Computed values

BaGeTeO$_{6}$ (space group No. 188) by HSE06 -> calculated band gap 5.0 eV
K$_{2}$GeTe$_{3}$O$_{12}$ (space group No. 166) by HSE06 -> calculated band gap 2.7 eV
Ag$_{2}$BeGeS$_{4}$ (space group No. 82) by DD-RSH-CAM with spin-orbit coupling -> calculated band gap 3.1 eV
Ba$_{2}$ZnO$_{3}$ (space group No. 15) by HSE06 -> calculated band gap 4.5 eV
Ca2HfO4 (space group Pbca) by HSE06 -> calculated band gap 6.1 eV
InSbTe$_{2}$ (space group No. 160) by HSE06 -> calculated band gap 0.0 eV
α-germanium(II) telluride by HSE06 -> calculated band gap 0.8 eV [observed: optical gap 0.8 eV (crystalline, approximate absorption edge, probably Burstein-shifted above the true gap)]
CdZn$_{3}$Se$_{4}$ (space group No. 215) by HSE06 -> calculated band gap 2.1 eV [observed: CdZn3Se4 (alloy, F-43m): band gap 2.46 eV (film, 15 K, photoluminescence)]
Cu$_{2}$SnSeS$_{2}$ (space group No. 36) by HSE06 -> calculated band gap 0.6 eV
Rb3(CO3)F (space group R-3c) by HSE06 -> calculated band gap 5.4 eV
Ba8Bi15PO48 (space group P312) by HSE06 -> calculated band gap 2.3 eV
Th8MgC5 (space group C2/m) by r2SCAN -> calculated band gap 0.0 eV